First-principles data

Within DFT-PBEsol, orthorhombic CaCdCu<sub>4</sub>O<sub>6</sub> [Pmm2] is found to have a K<sub>0</sub> of 77 GPa. tetragonal TiAgZnSn [P4mm] was studied in PET-OMAD-S (machine-learned potential), where its frequency of the lowest Γ-point optical mode (negative values denote imaginary frequencies) equals 56.72 1/cm. orthorhombic Cs<sub>2</sub>GeP<sub>2</sub> [Ibam] (biaxially strained by -3.6% in the (100) plane) was studied in DFT-r2SCAN, where its total energy per atom referenced to zero strain equals 16.37 meV atom⁻¹ and its avg. in-plane stress (+ = tension) equals -2.151 GPa. monoclinic ordered CdS<sub>0.75</sub>Te<sub>0.25</sub> [Cm] was studied in rVV10 (remark: doubtful: it includes the strain energy of another functional's geometry), where its ΔH<sub>f</sub> equals -0.59 eV per atom. orthorhombic V<sub>3</sub>Ti [Cmmm] was studied in DFT-PBEsol, where its cell volume per atom equals 13.8 Å^3/atom. Within DFT-HSE06, monoclinic Cu<sub>3</sub>AgIn [Cm] (external pressure of 5 GPa) (remark: doubtful: it relaxed to a cell whose proportions differ from the given one's by over 8%) is found to have a cell volume per atom of 14.4 Å^3/atom. tetragonal ZrSnO<sub>4</sub> [I-4m2] ((001) plane strained biaxially by +2.4%, remaining dimensions unchanged) was studied in DFT-r2SCAN, where its total energy per atom referenced to zero strain equals 18.75 meV atom⁻¹ and its avg. in-plane stress (+ = tension) equals 8.716 GPa. Within MACE-MPA-0 (machine-learned potential), tetragonal LaRh<sub>2</sub>NiB [P4/mmm] is found to have a stiffness matrix element C44 of 27.46 GPa, a ν<sub>H</sub> of 0.359, a v<sub>L</sub> (polycrystal) of 4.671 km s⁻¹, a polycrystalline transverse sound velocity of 2.189 km s⁻¹ and a Θ<sub>D</sub> (elastic) of 296.3 K. CdHgMg5S7 [R3m] was studied in DFT-r2SCAN, where its calculated E<sub>g</sub> equals 1.73 eV. tetragonal Ga<sub>3</sub>AsSb<sub>2</sub> [P-4m2] was studied in DFT-PBEsol (remark: without LO-TO splitting), where its highest optical phonon frequency at Γ equals 244 1/cm. cubic ReO<sub>3</sub> [Pm-3m] (uniaxially strained by +1.5% along [111]) was studied in LDA (VWN), where its electronic DOS in a window of about ±0.2 eV centered on the Fermi energy equals 0.220 states/eV per atom and its mean magnitude of the group velocity on the Fermi surface equals 8.687 10⁵ m/s. Within DFT-PBEsol, monoclinic SiO<sub>2</sub> [C2] (remark: without LO-TO splitting) is found to have a highest optical phonon frequency at Γ of 1193 1/cm. In the lab, SiO2 (P42/mnm) shows a highest zone-centre phonon of 966.2 cm⁻¹ (Raman). SnTe [Pnma] (at 4 GPa) was studied in MS1, where its calculated E<sub>g</sub> equals 0.00 eV. When SnTe (NaCl type, Fm-3m) at ambient pressure is measured, the band gap is 0.18 eV (300 K). MgCd3Hg2Te6 [P3m1] (+3.6% uniaxial strain along [1-100], other dimensions held) was studied in MACE-MPA-0 (machine-learned potential) (remark: without LO-TO splitting), where its highest optical phonon frequency at Γ equals 230 1/cm. Within PET-OMat-S+D3(BJ) (machine-learned potential), ZrVBr6 [P-31m] is found to have a ΔH<sub>f</sub> of -1.46 eV per atom. stannite Cu<sub>2</sub>CdSiTe<sub>4</sub> (biaxially strained by +2% in the (110) plane) was studied in SevenNet-l3i5+D3(BJ) (machine-learned potential), where its cell volume per atom equals 27.9 Å^3/atom.